First-principles data

Crystal; Symmetry; Case; expt.; Functional; Result
wurtzite beryllium oxide; -; -; a = 2.698, c = 4.377 Å (alpha, 298 K), density = 3.01 g/cm³ (theoretical density); GGA-PBEsol; "cell parameter a 2.695 Å; c 4.376 Å; mass per unit volume 3.018 g/cm³; mean nearest-neighbor separation 1.645 Å; d_min(Be–first shell) 1.645 Å; longest center-to-vertex distance in the Be coordination polyhedron 1.653 Å"
B2 rhodium aluminide; Pm-3m, #221; -; a = 2.986 Å (CsCl type), density = 8.1 g/cm³ (X-ray); GGA-PBEsol; "cell parameter a 2.972 Å; mass per unit volume 8.216 g/cm³; mean nearest-neighbor separation 2.574 Å"
YP; Fm-3m; -; a = 5.661 Å (X-ray diffraction), density = 4.388 g/cm³ (X-ray); GGA-PBEsol; "cell parameter a 5.603 Å; mass per unit volume 4.528 g/cm³; mean nearest-neighbor separation 2.801 Å; average distance between P and its 6 nearest neighbours 2.801 Å"
NaCl-type strontium selenide; -; -; a = 6.24 Å (NaCl type), density = 4.544 g/cm³; GGA-PBEsol; "cell parameter a 6.190 Å; mass per unit volume 4.665 g/cm³; mean nearest-neighbor separation 3.095 Å; d_min(Se–first shell) 3.095 Å; longest center-to-vertex distance in the Se coordination polyhedron 3.095 Å"
InAl2N3; I-4m2, #119; (001) biaxial strain, ε = -3%; -; GGA-PBEsol; "cell parameter a 3.137 Å; c 14.23 Å; mass per unit volume 5.001 g/cm³; mean nearest-neighbor separation 1.930 Å; d_min(N–first shell) 1.889 Å; longest center-to-vertex distance in the N coordination polyhedron 2.119 Å"
NaNbSe2; P63/mmc; -; a = 3.476, c = 15.366 Å (diffraction); GGA-PBEsol; "cell parameter a 3.515 Å; c 14.92 Å; mass per unit volume 5.696 g/cm³; mean nearest-neighbor separation 2.683 Å"
wurtzite magnesium selenide; P63mc, #186; -; "a = 4.145, c = 6.723 Å (hexagonal); MgSe (phase not stated): density = 4.268 g/cm³"; GGA-PBEsol; "cell parameter a 4.220 Å; c 6.783 Å; mass per unit volume 3.279 g/cm³; mean nearest-neighbor separation 2.569 Å"
MgCNi3; Pm-3m, #221; -; a = 3.812 Å (cubic anti-perovskite); GGA-PBEsol; "cell parameter a 3.772 Å; mass per unit volume 6.571 g/cm³; mean nearest-neighbor separation 2.042 Å; d_min(C–first shell) 1.886 Å; longest center-to-vertex distance in the C coordination polyhedron 1.886 Å"
CaZn2P2; P-3m1; at 10 GPa; CaZn2P2 (P-3m1) at ambient pressure: a = 4.038, c = 6.836 Å (diffraction); GGA-PBEsol; "cell parameter a 3.863 Å; c 6.443 Å; mass per unit volume 4.641 g/cm³; mean nearest-neighbor separation 2.428 Å; d_min(Ca–first shell) 2.774 Å; longest center-to-vertex distance in the Ca coordination polyhedron 2.774 Å"
ThCr2Si2-type LaCo2Si2; I4/mmm, #139; -; a = 4.018, c = 10.08 Å (diffraction); GGA-PBEsol; "cell parameter a 3.929 Å; c 10.08 Å; mass per unit volume 6.678 g/cm³; mean nearest-neighbor separation 2.436 Å"
alpha-molybdenum diboride; P6/mmm, #191; -; a = 3.05 Å (AlB2 (C32) type, boron-deficient, near 70 at.% B, X-ray diffraction), density = 7.78 g/cm³ (hexagonal, theoretical density); GGA-PBEsol; "cell parameter a 3.020 Å; c 3.280 Å; mass per unit volume 7.533 g/cm³; mean nearest-neighbor separation 1.961 Å; d_min(Mo–first shell) 2.394 Å; longest center-to-vertex distance in the Mo coordination polyhedron 2.394 Å"
Cu; Fm-3m; -; a = 3.615 Å (fcc, precise measurement), density = 8.95 g/cm³ (native copper); GGA-PBEsol; "cell parameter a 3.569 Å; mass per unit volume 9.283 g/cm³; mean nearest-neighbor separation 2.524 Å; average distance between Cu and its 12 nearest neighbours 2.524 Å"
B2NP; P-4m2, #115; +3% [001] uniaxial strain; -; r²SCAN; "cell parameter a 2.887 Å; c 4.260 Å; mass per unit volume 3.116 g/cm³; mean nearest-neighbor separation 1.747 Å; d_min(P–first shell) 1.903 Å; longest center-to-vertex distance in the P coordination polyhedron 1.903 Å"
TaVN2; P-6m2, #187; -; -; GGA-PBEsol; "cell parameter a 2.840 Å; c 5.495 Å; mass per unit volume 11.24 g/cm³; mean nearest-neighbor separation 2.114 Å"
indium sulfide; R-3c, #167; -; "a = 6.561, c = 17.57 Å (diffraction); In2S3 (β, I41/amd): density = 4.63 g/cm³ (300 K)"; GGA-PBEsol; "cell parameter a 6.574 Å; c 17.61 Å; mass per unit volume 4.925 g/cm³; mean nearest-neighbor separation 2.558 Å"
AlB2-type scandium diboride; -; -; a = 3.148, c = 3.515 Å (295 K, quoted from earlier work), density = 3.65 g/cm³; GGA-PBEsol; "cell parameter a 3.128 Å; c 3.489 Å; mass per unit volume 3.739 g/cm³; mean nearest-neighbor separation 2.041 Å; average distance between Sc and its 12 nearest neighbours 2.511 Å"
boron nitride; P-6m2, #187; (0001) biaxial strain, ε = -1%; "unstrained BN (cubic, zincblende, F-43m): density = 3.48 g/cm³ (theoretical density); unstrained BN (α-BN, graphite type, P-6m2): a = 2.504, c = 6.674 Å"; rev-vdW-DF2; "cell parameter a 2.487 Å; mass per unit volume 2.360 g/cm³; mean nearest-neighbor separation 1.436 Å; d_min(N–first shell) 1.436 Å; longest center-to-vertex distance in the N coordination polyhedron 1.436 Å; out-of-plane strain ε⊥ for the (0001) orientation 0.025 %"
cesium silver bismuth bromide; Fm-3m, #225; -; a = 11.27 Å (cubic double perovskite, single crystal, single-crystal X-ray diffraction); r²SCAN; "cell parameter a 11.34 Å; mass per unit volume 4.838 g/cm³; mean nearest-neighbor separation 3.056 Å"
zirconia; P42/nmc, #137; 5 GPa; ZrO2 (tetragonal, P42/nmc) at ambient pressure: a = 5.11 Å (face-centred fluorite-type cell), density = 6.1 g/cm³; GGA-PBEsol; "cell parameter a 3.561 Å; c 5.116 Å; mass per unit volume 6.306 g/cm³; mean nearest-neighbor separation 2.073 Å; d_min(O–first shell) 2.073 Å; longest center-to-vertex distance in the O coordination polyhedron 2.073 Å"
InAuPdSn; P3m1; -; -; GGA-PBEsol; "cell parameter a 4.195 Å; c 5.460 Å; mass per unit volume 10.71 g/cm³; mean nearest-neighbor separation 2.732 Å"
CdZnSe2; P-4m2, #115; -; -; GGA-PBEsol; "cell parameter a 4.124 Å; c 5.916 Å; mass per unit volume 5.541 g/cm³; mean nearest-neighbor separation 2.500 Å; d_min(Zn–first shell) 2.459 Å; longest center-to-vertex distance in the Zn coordination polyhedron 2.459 Å"
alpha-hafnium; -; (0001) biaxial strain, ε = -1%; "unstrained Hf (hcp (A3), P63/mmc): a = 3.194, c = 5.051 Å; unstrained Hf (hcp, P63/mmc): density = 13.3 g/cm³ (298 K)"; GGA-PBEsol; "cell parameter a 3.128 Å; c 5.032 Å; mass per unit volume 13.90 g/cm³; mean nearest-neighbor separation 3.097 Å; d_min(Hf–first shell) 3.097 Å; longest center-to-vertex distance in the Hf coordination polyhedron 3.128 Å"
BeNi; Pm-3m; -; a = 2.63 Å (cP2), density = 6.25 g/cm³ (B2); GGA-PBEsol; "cell parameter a 2.584 Å; mass per unit volume 6.516 g/cm³; mean nearest-neighbor separation 2.238 Å; average distance between Be and its 8 nearest neighbours 2.238 Å"
lanthanum aluminum germanide; I41md, #109; 0.5 GPa; LaAlGe (tetragonal, ordered alpha-ThSi2 derivative, I41md) at ambient pressure: a = 4.339, c = 14.821 Å (single crystal, 300 K, powder XRD); GGA-PBEsol; "cell parameter a 4.299 Å; c 14.72 Å; mass per unit volume 5.824 g/cm³; mean nearest-neighbor separation 2.721 Å; d_min(Al–first shell) 2.453 Å; longest center-to-vertex distance in the Al coordination polyhedron 2.475 Å"
wurtzite aluminum nitride; -; (0001) biaxial strain, ε = +0.5%; "unstrained AlN (point group 6mm, P63mc): density = 3.26 g/cm³; unstrained AlN (wurtzite, P63mc): a = 3.112, c = 4.982 Å"; GGA-PBEsol; "cell parameter a 3.130 Å; c 4.974 Å; mass per unit volume 3.225 g/cm³; mean nearest-neighbor separation 1.898 Å; d_min(N–first shell) 1.898 Å; longest center-to-vertex distance in the N coordination polyhedron 1.906 Å"
Hf2Pd; I4/mmm; -; a = 3.251, c = 11.061 Å (X-ray powder diffraction); GGA-PBEsol; "cell parameter a 3.259 Å; c 10.63 Å; mass per unit volume 13.63 g/cm³; mean nearest-neighbor separation 2.851 Å; d_min(Pd–first shell) 2.851 Å; longest center-to-vertex distance in the Pd coordination polyhedron 2.851 Å"
GaAlN2; R3m; -0.5% uniaxial strain along [1-100]; -; GGA-PBEsol; "cell parameter a 3.130 Å; c 15.39 Å; mass per unit volume 4.742 g/cm³; mean nearest-neighbor separation 1.904 Å; d_min(N–first shell) 1.889 Å; longest center-to-vertex distance in the N coordination polyhedron 1.958 Å"
AlB2-type yttrium diboride; P6/mmm, #191; -; a = 3.3 Å (AlB2 type), density = 5.05 g/cm³ (AlB2 type, calculated from the unit cell); GGA-PBEsol; "cell parameter a 3.274 Å; c 3.821 Å; mass per unit volume 5.174 g/cm³; mean nearest-neighbor separation 2.156 Å; average distance between Y and its 12 nearest neighbours 2.688 Å"
rutile germanium dioxide; -; 12 GPa; "GeO2 (argutite (tetragonal), P42/mnm) at ambient pressure: a = 4.395, c = 2.852 Å; GeO2 (tetragonal, P42/mnm) at ambient pressure: density = 6.239 g/cm³ (298 K)"; GGA-PBEsol; "cell parameter a 4.341 Å; c 2.863 Å; mass per unit volume 6.440 g/cm³; mean nearest-neighbor separation 1.867 Å; d_min(O–first shell) 1.867 Å; longest center-to-vertex distance in the O coordination polyhedron 1.871 Å"
PtCu3; Pm-3m, #221; -; a = 3.68 Å (cP4); GGA-PBEsol; "cell parameter a 3.669 Å; mass per unit volume 12.96 g/cm³; mean nearest-neighbor separation 2.595 Å; average distance between Pt and its 12 nearest neighbours 2.595 Å"
InAl2BN4; P-42m; -2% uniaxial strain along [001]; -; GGA-PBEsol; "cell parameter a 4.402 Å; c 4.185 Å; mass per unit volume 4.824 g/cm³; mean nearest-neighbor separation 1.766 Å; d_min(B–first shell) 1.645 Å; longest center-to-vertex distance in the B coordination polyhedron 1.645 Å"
face-centered cubic titanium; -; (111) biaxial strain, ε = +0.8%; "Ti (fcc, Fm-3m): a = 4.02 Å (film, nanostructure, nanocrystalline, initial growth stage, ion-beam sputtered); unstrained Ti (hexagonal, P63/mmc): density = 4.54 g/cm³"; GGA-PBEsol; "cell parameter a 4.070 Å; mass per unit volume 4.717 g/cm³; mean nearest-neighbor separation 2.864 Å; d_min(Ti–first shell) 2.864 Å; longest center-to-vertex distance in the Ti coordination polyhedron 2.892 Å; out-of-plane strain ε⊥ for the (111) orientation -0.645 %"